Q: What does revPBE+D3(BJ) give for GaPSe4 (space group I-4) (biaxially strained by -1.2% in the (001) plane) (remark: doubtful: it relaxed to a cell whose proportions differ from the given one's by over 8%)?
A: The volume is 24.0 Å³ per atom.

Q: What does rev-vdW-DF2 give for PtPdS2 (space group R3m)?
A: The volume is 17.6 Å³ per atom.

Task: estimate the rev-vdW-DF2 result for B2O3 (diboron trioxide) (space group R-3c) (biaxially strained by +3% in the (0001) plane).
Answer: volume 10.7 Å³ per atom
As measured, unstrained B2O3 (P3121) has a volume of 9.05 Å³/atom (diffraction).

Q: What does PET-OMAD-S+D3(BJ) (machine-learned potential) give for Bi2Mg2Ba (space group P-3m1) (biaxially strained by +1.5% in the (0001) plane)?
A: The volume is 32.3 Å³ per atom.
In experiments on unstrained Bi2Mg2Ba (P-3m1), the volume is 33.63 Å³/atom (diffraction).

Q: What does DFT (r2SCAN) give for AlGa2InSb4 (space group R3m)?
A: The volume is 30.6 Å³ per atom.

Q: What does MACE-MPA-0 (machine-learned potential) give for ScGa2AlO6 (space group R3)?
A: The volume is 10.1 Å³ per atom.

Q: What does DFT-PBEsol give for InGa2P3 (space group I-4m2) (+1.5% biaxial strain in the (110) plane)?
A: The volume is 22.1 Å³ per atom.

Task: estimate the MEAM (force field) result for Ni7Co2Fe3 (space group Amm2).
Answer: volume 11.3 Å³ per atom

Task: estimate the DFT-PBEsol result for GaB3N2As2 (space group Amm2).
Answer: volume 11.2 Å³ per atom

Q: What does RPBE give for TlBiS2 (space group R-3m)?
A: The volume is 29.1 Å³ per atom.
In the lab, TlBiS2 (R-3m) shows a volume of 26.59 Å³/atom (295 K, diffraction).

Q: What does DFT-PBEsol give for CuPt-ordered AlGaAs2 (space group R3m)?
A: The volume is 23.0 Å³ per atom.

Q: What does DFT-PBEsol give for FePt2Ni (space group P4/mmm) (-2% uniaxial strain along [001])?
A: The volume is 13.1 Å³ per atom.

Task: estimate the BLYP result for VTiSiGe (space group Pmm2).
Answer: volume 15.6 Å³ per atom

Q: What does DFT-PBE give for Sc3YO6 (space group R3)?
A: The volume is 12.5 Å³ per atom.

Task: estimate the DFT-PBEsol result for GeBi2S2Te2 (space group I-4m2).
Answer: volume 29.0 Å³ per atom

Q: What does PET-OMat-S (machine-learned potential) give for GeSi2N4 (space group Cc) (-1.5% biaxial strain in the (001) plane)?
A: The volume is 10.1 Å³ per atom.

Task: estimate the DFT-PBE result for ZnAu2GeS4 (space group I-42m).
Answer: volume 22.4 Å³ per atom

Q: What does EAM (force field) give for delta-Ni3Ta?
A: The volume is 11.9 Å³ per atom.
When it is measured, the volume is 12.34 Å³/atom (diffraction).

Q: What does MACE-MPA-0 (machine-learned potential) give for Ba2SnZrO6 (space group P4/mmm)?
A: The volume is 15.0 Å³ per atom.

Q: What does SevenNet-0 (machine-learned potential) give for B2 MnPd (space group Pm-3m)?
A: The volume is 15.3 Å³ per atom.
Measurements on it find a volume of 15.63 Å³/atom (diffraction).

Task: estimate the PET-OMat-S (machine-learned potential) result for Co2Mo (space group P63/mmc).
Answer: volume 12.0 Å³ per atom

Q: What does DFT (LDA) give for h-boron nitride (biaxially strained by -2% in the (0001) plane)?
A: The volume is 8.2 Å³ per atom.
As measured, unstrained BN (P63/mmc) has a volume of 9.04 Å³/atom (diffraction).

Task: estimate the DFT-PBEsol result for bct C (space group I4/mmm).
Answer: volume 5.9 Å³ per atom
When C (Fd-3m) is measured, the volume is 5.67 Å³/atom (323 K, diffraction).

Task: estimate the DFT-PBE result for Zn5AgNi4 (space group P4/mmm) (under uniaxial strain of +1.5% in the [110] direction).
Answer: volume 12.9 Å³ per atom